Calculated properties

| compound | symmetry | system | experiment | method | volume [Å³ per atom] |
|---|---|---|---|---|---|
| intermetallic BaNi | P6₃/mmc, hexagonal | - | - | GGA-PBEsol | 25.7 |
| intermetallic ZrAuZn₂ | P4/mmm, tetragonal | - | - | OFR2 | 16.9 |
| CsLiGeF₆ | P312, trigonal | - | - | SevenNet-l3i5 (machine-learned potential) | 17.5 |
| beta-mercuric sulfide | F-43m, cubic | [001] axis strained uniaxially by +1% | unstrained HgS (F-43m): volume 25.05 Å³/atom (diffraction) | PBEsol+D3 | 24.0 |
| strontium indium phosphide SrIn₂P₂ | R-3m, rhombohedral | - | SrIn2P2 (P63/mmc): volume 25.86 Å³/atom (90 K, diffraction) | r2SCAN+SOC | 26.4 |
| barium hexafluoronickelate(IV) (BaNiF₆) | R-3m, rhombohedral | - | - | WC | 13.4 |
| intermetallic VRu | P4/nmm, tetragonal | - | VRu (Pm-3m): volume 13.50 Å³/atom (diffraction) | HSE | 13.2 |
| vanadium germanide V₇Ge | Pm-3, cubic | - | - | BEEF-vdW | 13.5 |